Crystal; Space group; experimental value; Method; Cell volume per atom [Å³/atom]
tetragonal AuZn2; I4/mmm, #139; -; DFT-r2SCAN; 15.3
orthorhombic RaCl2·H2O; Pnma, #62; -; DFT-r2SCAN; 20.2
rhombohedral Cs6SnCl8; R-3, #148; -; r2SCAN+rVV10; 37.5
orthorhombic LaPtAl; Pbcm, #57; -; DFT-r2SCAN; 22.2
tetragonal CaScAg2; P4/mmm, #123; -; DFT-r2SCAN; 22.3
cubic Cs4PaU3O12; Im-3m, #229; -; r2SCAN+U; 17.0
monoclinic Mg4MnSe5; C2/m, #12; -; DFT-r2SCAN; 20.4
cubic BaSrSn; F-43m, #216; -; DFT-r2SCAN; 46.5
Ba2TmReO6; Fm-3m; -; DFT-r2SCAN; 14.4
monoclinic NaUO3Cl; P21/m, #11; -; r2SCAN+rVV10; 17.8
CuMo6Te6; C2/m; -; r2SCAN+rVV10; 24.5
tetragonal Hf2NbZn; P4/mmm, #123; -; DFT-r2SCAN; 18.9
C18H14O4S3; P21; -; r2SCAN+rVV10; 10.3
GdMgAg; P-62m; -; DFT-r2SCAN; 23.9
trigonal Na2Li2OsO6; P-31m, #162; -; DFT-r2SCAN; 10.6
tetragonal Ca2PdH6; I4/mmm, #139; -; DFT-r2SCAN; 9.9
rhombohedral ordered AgIn0.5Ga1.5; R-3m, #166; -; DFT-r2SCAN; 19.0
rhombohedral Ni3Zn2Ga2; R-3m, #166; -; DFT-r2SCAN; 12.8
monoclinic TlLuGeSe3; P21/m, #11; -; r2SCAN+rVV10; 27.9
monoclinic CaGe5Br12; C2/m, #12; -; r2SCAN+rVV10; 29.6
monoclinic Ti4V2N3S3; C2/c, #15; -; DFT-r2SCAN; 12.0
NiPd2As2; Ibam; -; DFT-r2SCAN; 15.3
trigonal Cs2NaRuCl6; P-3m1, #164; -; r2SCAN+rVV10; 27.9
orthorhombic RbCoNp2S4; Cmcm, #63; -; DFT-r2SCAN; 24.5
Pd2AuZn; P4/mmm; -; DFT-r2SCAN; 15.1
tetragonal Sr2Au3GaAl4; P-4m2, #115; -; DFT-r2SCAN; 21.1
rhombohedral LaAuBi; R-3m, #166; -; r2SCAN+rVV10; 28.9
tetragonal ordered Li2Se0.5S0.5; I41/amd, #141; -; DFT-r2SCAN; 16.6
monoclinic CoSc2RhTe2; Pm, #6; -; DFT-r2SCAN; 19.4
cubic LiMgPtAl; F-43m, #216; -; DFT-r2SCAN; 14.9
monoclinic CsAg2BiS3; P21/c, #14; volume 26.34 Å³/atom (diffraction); r2SCAN+rVV10; 26.2
monoclinic NiSnSbO6; C2/c, #15; -; r2SCAN+U; 11.5